First-principles data

r2SCAN+U run on CeSmO2Cl2 (P4mm, tetragonal) finished: m*_DOS (electrons) = 1.2 m_e, electron effective density of states (Nc) at 300 K = 3.4e+19 cm^-3, separation between the lowest conduction band and the next one of the same spin = 0.40 eV, energy separation to the opposite-spin conduction band minimum = 0.49 eV, hole mass = 26 m_e, hole density-of-states effective mass = 11 m_e
DFT-r2SCAN run on SrPt3Si2 (P6_3/mmc, hexagonal) finished: Fermi-level DOS projected onto Sr 4d orbitals (per eV per Sr atom) = 0.42, Fermi-level DOS projected onto Pt 5d orbitals (per eV per Pt atom) = 0.26, Fermi-level DOS projected onto Si 3p orbitals (per eV per Si atom) = 0.36
DFT-r2SCAN run on Pb2VO2(SeO3)2Cl (P2_1, monoclinic) finished: cell volume per atom = 16 Å³ per atom; vs expt.: volume 15.75 Å³/atom (293 K, diffraction)
r2SCAN+rVV10 run on CsRbAu2Se2 (Amm2, orthorhombic) finished: mean Bader charge on cesium atoms = 0.78 e, mean Bader charge on rubidium atoms = 0.82 e, mean Bader charge on gold atoms = -0.17 e, mean Bader charge on selenium atoms = -0.63 e
DFT-HSE06 run on Rb2OsBr6 (I4/mmm, tetragonal) finished: calculated electronic band gap = 1.4 eV
DFT-HSE06 run on CsEuI3 (P4/mbm) finished: calculated electronic band gap = 3.5 eV
DFT-r2SCAN run on BaSr7Nb8O24 (Pm-3m) finished: interband ε2 at 0.5 eV = 1.3, interband ε2 at 0.75 eV = 0.35, interband ε2 at 1 eV = 0.14, interband ε2 at 1.25 eV = 0.06, interband ε2 at 1.5 eV = 0.03, interband ε2 at 2 eV = 0.01
r2SCAN shifted to the HSE06 gap+SOC run on PbGe(PO4)2 (C2/m, monoclinic) finished: real part of the refractive index at 589 nm with the electric field 18° off the a axis = 1.80, RI at 589 nm (along b) = 1.80, n(589 nm) at 14° from c = 1.85
r2SCAN+U run on Y2CoPtO6 (P2_1/c, monoclinic) finished: mean Bader charge on yttrium atoms = 2.25 e, mean Bader charge on cobalt atoms = 1.40 e, mean Bader charge on platinum atoms = 1.50 e, mean Bader charge on oxygen atoms = -1.23 e
r2SCAN+U run on ZnVSF5 (P-1, triclinic) finished: largest local spin moment inside an integration sphere = 1.46 Bohr magnetons
r2SCAN+rVV10 run on C7H10Cl2F6N3O4P3 (P2_1, monoclinic) finished: ΔEf = -0.9 eV per atom
DFT-r2SCAN run on Zr3Pd2ZnAl3 (P-62m) finished: per-atom electron population of the occupied Zr(4d) states = 3.1, DOS-weighted average of E − EF over occupied Zr 4d states = -2.43 eV, per-atom electron population of the occupied Pd(4d) states = 9.2, DOS-weighted average of E − EF over occupied Pd 4d states = -4.09 eV, per-atom electron population of the occupied Zn(3d) states = 9.9, DOS-weighted average of E − EF over occupied Zn 3d states = -8.09 eV
r2SCAN+rVV10 run on Rb3NI (P-1, triclinic) finished: calculated band gap in the presence of spin-orbit coupling = 0.00 eV
DFT-r2SCAN run on ZrNiAg (P4/nmm, tetragonal) finished: cell volume per atom = 17 Å³ per atom
DFT-r2SCAN run on scandium tantalate (P2_1/c, monoclinic) finished: electron effective mass along c = 0.37 m_e, electron m* (∥ b) = 0.84 m_e, electron effective mass perpendicular to the bc plane = 6.1 m_e
DFT-r2SCAN run on La2Pd5Si3 (Cmc21) finished: per-atom electron population of the occupied La(5d) states = 2.0, DOS-weighted average of E − EF over occupied La 5d states = -2.48 eV, per-atom electron population of the occupied La(4f) states = 0.2, DOS-weighted average of E − EF over occupied La 4f states = -2.00 eV, per-atom electron population of the occupied Pd(4d) states = 9.2, DOS-weighted average of E − EF over occupied Pd 4d states = -3.57 eV
DFT-r2SCAN run on WMo5Rh6 (Cmmm, orthorhombic) finished: shortest Mo–Mo bond length = 2.72 Å, shortest Rh–Rh bond length = 2.73 Å, first-neighbor distance r(W–Mo) = 2.73 Å
DFT-r2SCAN run on TaPd14Cu (P4/mmm, tetragonal) finished: interband ε2 at 3 eV = 14, interband ε2 at 5 eV = 5.9
DFT-HSE06 run on Li2CaNbF8 (I-4, tetragonal) finished: largest absolute integrated magnetization in any Nb atomic sphere = 0.56 Bohr magnetons
r2SCAN+U run on Sr2FeZrO6 (P4/mmm) finished: reflectivity at 450 nm = 21 %, reflectivity at 550 nm = 15 %, reflectivity at 633 nm = 15 %, reflectivity at 650 nm = 15 %
DFT-r2SCAN run on Ba3Hf2O7 (I4/mmm, tetragonal) finished: electron effective mass in the ab plane = 0.48 m_e, electron effective mass along c = 3.5 m_e
r2SCAN+U run on CaMg30NiO32 (P4/mmm, tetragonal) finished: effective valence band density of states (300 K) = 2.2e+20 cm^-3, ΔE to next VB (same spin) = 0.05 eV, E_VBM − E_VBM(opposite spin) = 0.44 eV
r2SCAN+rVV10 run on C15H15BrN4 (P2_1/m, monoclinic) finished: electron m* (∥ b) = 2.6 m_e, electron effective mass along c = 14 m_e, electron effective mass perpendicular to the bc plane = 48 m_e
r2SCAN+SOC run on C3H6LiO7P (P-1, triclinic) finished: hole-band spin splitting = 0.00 meV, VB spin-splitting coefficient α = 0.00 eV Å, magnitude of the conduction-band spin splitting = 0.00 meV, conduction band spin splitting parameter αc = 0.00 eV Å
DFT-r2SCAN run on YZr5Al3 (P6_3/mcm, hexagonal) finished: interband ε2 at 3 eV = 18, interband ε2 at 5 eV = 7.0
DFT-r2SCAN run on Cu2SnSiAs4 (I-4, tetragonal) finished: wavelength at the reflectance minimum = 540 nm, reflectance at the local minimum of the reflection spectrum = 26 %
r2SCAN+rVV10 run on Sn2Bi (Fmmm, orthorhombic) (remark: elastically unstable) finished: C44 = -6.1 GPa, C55 = 14.9 GPa, C66 = 18.2 GPa
DFT-r2SCAN run on La2Mg2Ru (I4/mmm, tetragonal) finished: interband ε2 at 3 eV = 11, interband ε2 at 5 eV = 4.4
r2SCAN+rVV10 run on Ba2PdS3 (Immm, orthorhombic) finished: incompressibility = 55 GPa
DFT-r2SCAN run on Y3PdAl3Ge2 (P-62m, hexagonal) finished: mean Bader charge on yttrium atoms = 1.58 e, mean Bader charge on palladium atoms = -2.88 e, mean Bader charge on aluminum atoms = 0.86 e, mean Bader charge on germanium atoms = -2.22 e
DFT-r2SCAN run on Tm2Ni21B6 (Fm-3m, cubic) finished: Re εr at 633 nm wavelength = -4.0, dielectric loss factor ε″ at 633 nm wavelength = 17
r2SCAN+rVV10 run on RbPuTeBr2 (Cmcm, orthorhombic) finished: effective mass of electrons along the crystallographic a axis = 0.83 m_e, electron effective mass along c = 0.98 m_e